First-principles data

Compound	Space group	System	Theory	Remark	Result	experiment
Ni2CoFe	Pmm2, No. 25	uniaxial [001] strain of -0.5%	optB86b-vdW	-	average volume per atom 10.8 Å³/atom	-
NbAlSr2O6	P4/mmm, No. 123	-	SCAN	-	theoretical minimum direct band gap 1.418 eV	-
cubic Li3Bi	Fm-3m	-	DFT (PBEsol)	without LO-TO splitting	highest Γ-point phonon frequency 323 cm-1	-
BeGeS3	R3m	-	DFT (PBEsol)	-	theoretical minimum direct band gap 1.052 eV	-
NiPd2PtGe4	Pm, No. 6	under biaxial strain of -3% in the (001) plane	DFT (PBEsol)	-	mean density of states in a window of roughly ±0.2 eV centred on EF 0.340 states/eV per atom; total energy per atom referenced to zero strain 19.20 meV atom⁻¹; mean in-plane stress σ∥ (positive = tensile) -6.904 GPa	-
Pb5SiC2	P3m1	-0.75% biaxial strain in the (0001) plane	DFT (PBEsol)	-	mean density of states in a window of roughly ±0.2 eV centred on EF 0.476 states/eV per atom; total energy per atom referenced to zero strain 1.258 meV atom⁻¹; mean in-plane stress σ∥ (positive = tensile) -1.049 GPa	-
CrMo7N8	P3m1, No. 156	under biaxial strain of +3.6% in the (0001) plane	BLYP	-	total energy per atom referenced to zero strain 35.39 meV atom⁻¹; mean in-plane stress σ∥ (positive = tensile) 13.84 GPa	-
ordered SnS0.75Se0.5Te0.75	Pm, No. 6	uniaxial [010] strain of -2.4%	vdW-DF2	-	mean density of states in a window of roughly ±0.4 eV centred on EF 0.325 states/eV per atom	-
SnHfSrPbO6	P4/mmm, No. 123	-	DFT (PBEsol)	-	E_form -2.47 eV per atom	-
zinc-blende HgTe	-	-	DFT (PBEsol)	-	shear modulus (VRH average) 14.29 GPa; Young's modulus E in the Hill approximation 38.49 GPa; ΔE (vs. P3221 phase) -40.69 meV atom⁻¹; VRH Poisson's ratio 0.347; polycrystalline longitudinal elastic wave velocity vl 2.783 km/s; polycrystalline transverse sound velocity 1.347 km/s	shear modulus 14.7 GPa, Young's modulus 39.4 GPa (290 K, Hill average from single-crystal stiffnesses), Poisson's ratio 0.344 (isotropic average of measured elastic constants), longitudinal speed of sound 2.76 km/s (298 K)
ZrSrO3	P4/mbm, No. 127	-	PBE0@PBE	-	theoretical minimum direct band gap 6.074 eV	-
Nb6CN2	P-3m1	-3% biaxial strain in the (0001) plane	r2SCAN meta-GGA	-	(0001) out-of-plane strain 2.762 %	-
Hg2BaSi2Se7	Pc, No. 7	under biaxial strain of +3% in the (001) plane, other dimensions fixed	HSE06@PBE	-	theoretical minimum direct band gap 1.934 eV	-
GeBiSbTe4	C2/m	-	DFT (PBEsol)	-	theoretical bandgap energy 0.00 eV	GeBiSbTe4 (trigonal, R-3m): band gap 0.2 eV
ordered W0.5Mo0.5Te2	-	nanosheet, uniaxial strain of +1.5% in the sheet plane, transverse to the shortest primitive vector, no Poisson relaxation	HSE06@PBE	-	IP 4.90 eV	-
CdSrO2	R-3m, No. 166	-	RPBE	-	CBM effective mass 0.28 mₑ	-